Simulation summary

| compound | space group | case | method | remark | net magnetic moment [μB/atom] | observed |
|---|---|---|---|---|---|---|
| rhombohedral Ta4Mo2RuCo | R-3m | under biaxial strain of +2% in the (0001) plane | DFT (PBEsol) | - | 0.14 | - |
| tetragonal Sr2NiMoO6 | I4/m | +2% axial strain in the [100] direction | r2SCAN meta-GGA | - | 0.20 | - |
| orthorhombic Y3CoGa10 | Pmmm | - | DFT (PBE) | - | 0.00 | - |
| Mn3Co3AsP2 | P-62m | - | PW91 | - | 1.01 | - |
| orthorhombic MnFeNi6 | Cmmm | under biaxial strain of +1.5% in the (001) plane | DFT (PBEsol) | - | 1.22 | - |
| orthorhombic Ba3MnAg10 | Immm | - | DFT (PBE) | - | 0.00 | - |
| tetragonal Fe2PtCo | I4/mmm | lattice fixed to that of Fe2PtPd | DFT (PBEsol) | - | 1.89 | - |
| monoclinic Fe3Co2Ni | P2/m | under biaxial strain of +1% in the (100) plane | DFT (PBE) | - | 2.07 | - |
| monoclinic HNiO2 | C2/m | - | DFT (PBEsol) | - | 0.00 | - |
| tetragonal CoTiF6 | P4/mmm | P4/mmm ordered phase, 67% dissimilar pairs | r2SCAN meta-GGA | - | 0.38 | - |
| trigonal CoAgNi | P3m1 | - | DFT (PBEsol) | doubtful | 0.00 | - |
| CoF2 | P42/mnm | -3.6% biaxial strain in the (001) plane | HSE06 hybrid DFT | - | 0.00 | - |
| monoclinic GdTaO4 | P2/c | under biaxial strain of +3% in the (100) plane | DFT (PBEsol) | - | 1.17 | unstrained GdTaO4 (C2/c): saturation moment per atom 1.147 μB (powder, saturating magnetisation at 2 K and 9 T) |
| hexagonal MoVP2I2 | P-6m2 | under 1 GPa | r2SCAN meta-GGA | doubtful | 0.50 | - |
| FeOF | Pmn21 | -2.4% biaxial strain in the (001) plane | DFT-LDA | - | 0.00 | - |
| Eu2NiGa3 | P63/mmc | - | PBE+U | - | 2.37 | - |
| Ba2MnFeO6 | P4/mmm | -2.4% uniaxial strain along [100] | DFT (PBEsol) | - | 0.68 | - |
| rhombohedral IrCo | R-3m | - | DFT (PBE) | not the ground state | 0.84 | - |
| HfZr2CrN4 | C2/m | on the lattice of HfZr2TiN4 | SCAN | - | 0.28 | - |
| γ′-Fe4C | Pm-3m | spins alternating (111) planes | DFT (PBE) | - | 0.00 | - |
| ordered W0.5Mo0.5VO5 | - | 2D sheet | rev-vdW-DF2 | - | 0.14 | - |
| FeCo3 | P4/mmm | -1% biaxial strain in the (100) plane | PW91 | - | 1.86 | - |
| orthorhombic MnCoNi2 | Pmmm | -3% axial strain in the [100] direction | DFT-LDA | - | 0.00 | - |
| orthorhombic TaTi2VO8 | Pmmm | - | r2SCAN meta-GGA | - | 0.16 | - |